{"compound": "Tl2Mo2O7", "space_group": "C2/c", "method": "r2SCAN+rVV10", "volume [Å³ per atom]": 17.9}
{"compound": "ordered Ga0.25Al0.75N", "space_group": "Pm", "method": "hybrid DFT (HSE06)", "volume [Å³ per atom]": 10.6}
{"compound": "BaZnSi", "space_group": "P63/mmc", "method": "DFT (r2SCAN)", "volume [Å³ per atom]": 26.9, "experimental value": "volume 26.90 Å³/atom (diffraction)"}
{"compound": "ZrSn(BO3)2", "space_group": "R-3", "method": "DFT (r2SCAN)", "volume [Å³ per atom]": 12.2}
{"compound": "InGaS", "space_group": "P-3m1", "method": "r2SCAN+rVV10", "volume [Å³ per atom]": 23.4}
{"compound": "NaZn4Sb3", "space_group": "P63/mmc", "method": "DFT (r2SCAN)", "volume [Å³ per atom]": 24.9, "experimental value": "volume 24.94 Å³/atom (295 K, diffraction)"}
{"compound": "PtBeZn", "space_group": "P63/mmc", "method": "DFT (r2SCAN)", "volume [Å³ per atom]": 12.4}
{"compound": "K6HgTe4", "space_group": "P63mc", "method": "r2SCAN+rVV10", "volume [Å³ per atom]": 39.1}
{"compound": "CsIn4AlTe8", "space_group": "C2/m", "method": "r2SCAN+rVV10", "volume [Å³ per atom]": 33.8}
{"compound": "SrGa7", "space_group": "P4/mmm", "method": "DFT (r2SCAN)", "volume [Å³ per atom]": 21.3}
{"compound": "rock-salt CuBr", "method": "r2SCAN+rVV10", "volume [Å³ per atom]": 18.8, "experimental value": "CuBr (F-43m): volume 23.09 Å³/atom (diffraction)"}
{"compound": "GeF2", "space_group": "C2221", "system": "NM calculation", "method": "DFT (r2SCAN)", "volume [Å³ per atom]": 18.7, "experimental value": "GeF2 (P212121): volume 16.73 Å³/atom (diffraction)"}
{"compound": "TiNbNi2P16", "space_group": "P312", "method": "DFT (r2SCAN)", "volume [Å³ per atom]": 15.3}
{"compound": "BiSnTe", "space_group": "P4/nmm", "method": "r2SCAN+rVV10", "volume [Å³ per atom]": 32.0}
{"compound": "Li2UF6", "space_group": "P31m", "method": "r2SCAN+U", "volume [Å³ per atom]": 11.0}
{"compound": "anti-Ruddlesden-Popper Na4OI2", "method": "DFT (r2SCAN)", "volume [Å³ per atom]": 24.5, "experimental value": "volume 25.03 Å³/atom (diffraction)"}
{"compound": "ReAuP4", "space_group": "C2/m", "method": "DFT (r2SCAN)", "volume [Å³ per atom]": 17.7}
{"compound": "LuAlF6", "space_group": "Pn-3", "method": "DFT (r2SCAN)", "volume [Å³ per atom]": 14.6}
{"compound": "Zr3Te", "space_group": "Pm-3m", "method": "DFT (r2SCAN)", "volume [Å³ per atom]": 21.9}
{"compound": "Tm3ScTe6", "space_group": "C2/m", "method": "PBE0", "volume [Å³ per atom]": 32.4}
{"compound": "Mg2CrB6", "space_group": "P6/mmm", "method": "DFT (r2SCAN)", "volume [Å³ per atom]": 9.0}
{"compound": "MgBeTe2", "space_group": "I-42d", "method": "r2SCAN+rVV10", "volume [Å³ per atom]": 27.4}
{"compound": "InAl2As3", "space_group": "Imm2", "method": "r2SCAN+rVV10", "volume [Å³ per atom]": 24.3}
{"compound": "CaYPt2", "space_group": "Fm-3m", "method": "DFT (r2SCAN)", "volume [Å³ per atom]": 20.8}
{"compound": "MgH2", "space_group": "Pbcn", "method": "r2SCAN+rVV10", "volume [Å³ per atom]": 9.9, "experimental value": "MgH2 (P42/mnm): volume 10.27 Å³/atom (diffraction)"}
{"compound": "ZrCd3", "space_group": "Pm-3m", "method": "DFT (r2SCAN)", "volume [Å³ per atom]": 21.1, "experimental value": "ZrCd3 (P4/mmm): volume 20.99 Å³/atom (diffraction)"}
{"compound": "CaCuP", "space_group": "P63/mmc", "method": "PBE0", "volume [Å³ per atom]": 18.5}
{"compound": "CaSiHF7", "space_group": "Cm", "method": "r2SCAN+rVV10", "volume [Å³ per atom]": 12.0}
{"compound": "SrMgTaN3", "space_group": "Cc", "method": "DFT (r2SCAN)", "volume [Å³ per atom]": 15.8}
{"compound": "ordered HfSn0.5Ge0.5Te", "space_group": "P-4m2", "method": "r2SCAN+rVV10", "volume [Å³ per atom]": 22.4}
{"compound": "NaPd2Tl3", "space_group": "P6/mmm", "method": "DFT (r2SCAN)", "volume [Å³ per atom]": 25.4}
{"compound": "ordered Cd0.5Zn0.5CO3", "space_group": "R-3", "method": "DFT (r2SCAN)", "volume [Å³ per atom]": 10.4}